{"formula": "intermetallic Hf5Ni3", "sg": "P4/mmm, No. 123", "case": "with the lattice vectors of Ti5Ni3", "xc": "HLE17", "density of electronic states g(E) within roughly 0.2 eV on either side of the Fermi level [states/eV per atom]": 0.896}
{"formula": "sodium hydroselenide (NaHSe)", "sg": "P2_1/m, No. 11", "case": "applied [001]–[010] shear of +2.25%", "xc": "hybrid DFT (HSE06)", "average distance from each atom to its closest neighbor [Å]": 1.885, "min. H–1NN distance [Å]": 1.471, "longest H bond length in the first coordination shell [Å]": 1.471}
{"formula": "Rb2SI4", "sg": "I4/mmm, No. 139", "xc": "AM05", "polycrystalline shear modulus in the Voigt-Reuss-Hill approximation [GPa]": 3.72, "E_VRH [GPa]": 9.33, "elastic constant C11 [GPa]": 12.08, "elastic constant C12 [GPa]": 2.92, "elastic constant C13 [GPa]": 3.77}
{"formula": "intermetallic Hf3Pt2FeAl3", "sg": "P-62m, No. 189", "xc": "optB88-vdW", "ΔH_f [eV/atom]": -0.85}
{"formula": "HfBa2OS3", "sg": "Immm, No. 71", "case": "biaxial ε_∥ = +0.5%, (001) plane", "xc": "DFT (PBEsol)", "total energy per atom referenced to zero strain [meV/atom]": 0.674, "mean in-plane stress σ_∥ (positive = tensile) [GPa]": 0.989}
{"formula": "Ta2Nb3Pt", "sg": "Cmmm", "xc": "optB88-vdW", "remark": "doubtful: it includes the strain energy of another functional's geometry", "ΔH_f [eV/atom]": -0.23}
{"formula": "ScTi2B6", "sg": "P6/mmm", "xc": "DFT (PBEsol)", "density of electronic states g(E) within roughly 0.4 eV on either side of the Fermi level [states/eV per atom]": 0.197, "polycrystalline shear modulus in the Voigt-Reuss-Hill approximation [GPa]": 252.6, "E_VRH [GPa]": 561.9, "elastic constant C11 [GPa]": 632.3, "elastic constant C12 [GPa]": 55.63, "elastic constant C13 [GPa]": 94.35}
{"formula": "intermetallic VIrRhCo", "sg": "Pmmm, No. 47", "xc": "WC", "theoretical bandgap energy [eV]": 0.00}
{"formula": "Sb", "sg": "Pm-3m", "xc": "MACE-MPA-0 (machine-learned potential)", "polycrystalline longitudinal sound velocity [km/s]": 3.418, "v_t (polycrystal) [km/s]": 1.895, "Debye temperature derived from elastic moduli [K]": 202.3, "experimental value": "Sb (R-3m): transverse speed of sound = 1800 m/s (295 K), Debye temperature = 211 K (low-temperature value); Sb (rhombohedral, R-3m): longitudinal speed of sound = 3140 m/s (293 K)"}
{"formula": "VSn", "sg": "P6/mmm", "xc": "TM", "density of electronic states g(E) within roughly 0.2 eV on either side of the Fermi level [states/eV per atom]": 0.819}
{"formula": "intermetallic LaAu2Cd2", "sg": "I4/mmm, No. 139", "case": "with the lattice vectors of LaAu2Zn2", "xc": "GAM", "density of electronic states g(E) within roughly 0.2 eV on either side of the Fermi level [states/eV per atom]": 0.641}
{"formula": "InLa4SbSe2", "sg": "P2/m, No. 10", "xc": "DFT (LDA)", "remark": "doubtful: it includes the strain energy of another functional's geometry", "ΔH_f [eV/atom]": -1.41}
{"formula": "beta-CuCNS", "sg": "R3m, No. 160", "case": "biaxially strained by -3% in the (10-10) plane, cell otherwise fixed", "xc": "DFT (PBEsol)", "theoretical E_g (direct) [eV]": 2.112, "experimental value": "CuCNS (rhombohedral beta-CuCNS, R3m): smallest direct gap = 3.84 eV (film, UV-vis absorption)"}
{"formula": "BaRhO6Br", "sg": "P312", "xc": "DFT (PBEsol)", "remark": "doubtful: two programs disagree under PBEsol", "harmonic mean of the directional hole effective masses [m₀]": 1.340}
{"formula": "MoRh6Ga", "sg": "P4/mmm", "case": "+1.2% uniaxial strain along [100]", "xc": "hybrid DFT (HSE06)", "V/N [Å³ per atom]": 13.8}
{"formula": "Ni8As2P", "sg": "C2/m", "xc": "DFT (PBEsol)", "density of electronic states g(E) within roughly 0.4 eV on either side of the Fermi level [states/eV per atom]": 0.570, "polycrystalline shear modulus in the Voigt-Reuss-Hill approximation [GPa]": 51.26, "E_VRH [GPa]": 141.8, "Poisson's ratio ν_H in the Hill approximation": 0.383, "polycrystalline longitudinal sound velocity [km/s]": 5.568, "v_t (polycrystal) [km/s]": 2.421}
{"formula": "TiTa5Ge3 (titanium tantalum germanide)", "sg": "R3, No. 146", "case": "biaxially strained by +1.6% in the (0001) plane, cell otherwise fixed", "xc": "DFT (r2SCAN)", "density of electronic states g(E) within roughly 0.2 eV on either side of the Fermi level [states/eV per atom]": 0.434, "total energy per atom referenced to zero strain [meV/atom]": 8.815, "mean in-plane stress σ_∥ (positive = tensile) [GPa]": 4.704}
{"formula": "InMgPd8Pt2Ge2", "sg": "I4/mmm, No. 139", "case": "biaxial ε_∥ = +1.2%, (001) plane", "xc": "DFT (r2SCAN)", "a-axis lattice constant [Å]": 5.725, "unit-cell parameter c [Å]": 13.78, "theoretical density [g/cm^3]": 11.22, "average distance from each atom to its closest neighbor [Å]": 2.594, "min. In–1NN distance [Å]": 2.835, "longest In bond length in the first coordination shell [Å]": 2.863}
{"formula": "Zr8Cr", "sg": "I4/mmm", "xc": "DFT (r2SCAN)", "density of electronic states g(E) within roughly 0.2 eV on either side of the Fermi level [states/eV per atom]": 1.445}
{"formula": "BiF3", "sg": "P63/mmc", "case": "at 2.5 GPa", "xc": "hybrid DFT (HSE06)", "volumetric strain [%]": -1.884}
{"formula": "La3B2C2N2", "sg": "C2/m, No. 12", "case": "biaxially strained by +1% in the (100) plane, cell otherwise fixed", "xc": "WC", "theoretical bandgap energy [eV]": 0.00}
{"formula": "HfLiNaTeO6", "sg": "R3, No. 146", "xc": "DFT (r2SCAN)", "strong-absorption onset (α = 10 μm⁻¹) [eV]": 4.641, "power reflection coefficient at 589 nm [%]": 9.510, "refractive index at a wavelength of 589 nm": 1.892, "extinction coefficient at 589 nm": 0.000, "refractive index at a wavelength of 193 nm": 1.991, "extinction coefficient at 193 nm": 0.192}
{"formula": "EuSrTi2O6 (europium strontium titanium oxide)", "sg": "I-42m, No. 121", "case": "external pressure of 2 GPa", "xc": "DFT (PBEsol)", "magnetization M [Bohr magnetons per atom]": 0.68}
{"formula": "intermetallic KGa6", "sg": "Pm-3m, No. 221", "xc": "DFT (LDA)", "V/N [Å³ per atom]": 29.9}
{"formula": "Pt4Co4Al", "sg": "I4/mmm", "xc": "DFT (LDA)", "lowest zone-center optical phonon frequency (negative if imaginary) [cm-1]": 97.56}
{"formula": "CaCsClBr2", "sg": "Cmcm, No. 63", "xc": "PET-MAD-S 1.6 (machine-learned potential)", "lowest zone-center optical phonon frequency (negative if imaginary) [cm-1]": 41.08}
{"formula": "intermetallic FePtNi", "sg": "Amm2, No. 38", "xc": "TM", "remark": "doubtful: it includes the strain energy of another functional's geometry", "ΔH_f [eV/atom]": -0.16}
{"formula": "RbNbP2O8", "sg": "C2/m", "xc": "hybrid DFT (HSE06)", "theoretical E_g (direct) [eV]": 4.394}
{"formula": "M'-type lutetium orthotantalate", "case": "biaxial ε_∥ = +1%, (100) plane", "xc": "HSE06+BSE", "remark": "doubtful", "binding energy E_b of the lowest-energy direct exciton [eV]": 1.077, "E_X (lowest bright state) [eV]": 5.193, "real part of the complex refractive index at 589 nm with excitonic effects": 2.196}
{"formula": "Ru3CoAl4", "sg": "I4/mmm", "case": "+1% biaxial strain in the (110) plane", "xc": "revTPSS", "density of electronic states g(E) within roughly 0.2 eV on either side of the Fermi level [states/eV per atom]": 0.655}
{"formula": "Al3In3As2Sb4", "sg": "P3m1, No. 156", "xc": "DFT (r2SCAN)", "K_0 [GPa]": 54}
{"formula": "intermetallic Mn2W5", "sg": "C2/m, No. 12", "xc": "DFT (PBEsol)", "density of electronic states g(E) within roughly 0.2 eV on either side of the Fermi level [states/eV per atom]": 0.948, "spin polarization near the Fermi level [%]": 36.90, "largest single-site spin moment (m_max) [Bohr magnetons]": 1.039}